* tetragonal thallium gallium fluoride (TlGaF₄) [P4/mmm], in the CsGaF₄ lattice: HSE06 hybrid DFT (remark: doubtful: two programs disagree under PBEsol) calculated E_g 5.8 eV
* luzonite Cu₃AsS₄: r²SCAN+SOC (remark: doubtful: it includes the strain energy of another functional's geometry) formation enthalpy -0.3 eV per atom [observed: Cu3AsS4 (Pmn21): formation enthalpy = -172.2 kJ/mol (powder, 298 K, EMF)]